Calculated properties

| compound | symmetry | case | expt. | functional | result |
|---|---|---|---|---|---|
| ZrBeP2 | No. 156 | - | - | r²SCAN | cell volume per atom 17.3 A^3/atom |
| MgTeCl6 | No. 146 | gap: G0W0, wavelength: 226, thickness: 500 | - | an independent-particle absorption spectrum (r2SCAN+rVV10, shifted to G0W0's gap) | computed absorption onset offset E_onset − E_g 0.06 eV; double refraction for 226 nm light 0.926 |
| ZnSb2O6 | P-31m | - | ZnSb2O6 (P42/mnm): band gap = 3.35 eV (powder, UV-vis diffuse reflectance) | HSE06 | computed band gap 3.47 eV |
| TlDyP2Se6 | P21 | - | - | r2SCAN+rVV10 | cell volume per atom 25.8 A^3/atom |